Hg2Te2O7 (C2/c): calculated and measured properties

Volume: calculated: r2SCAN 13.68 Å³/atom | experiment: 13.35 Å³/atom (diffraction)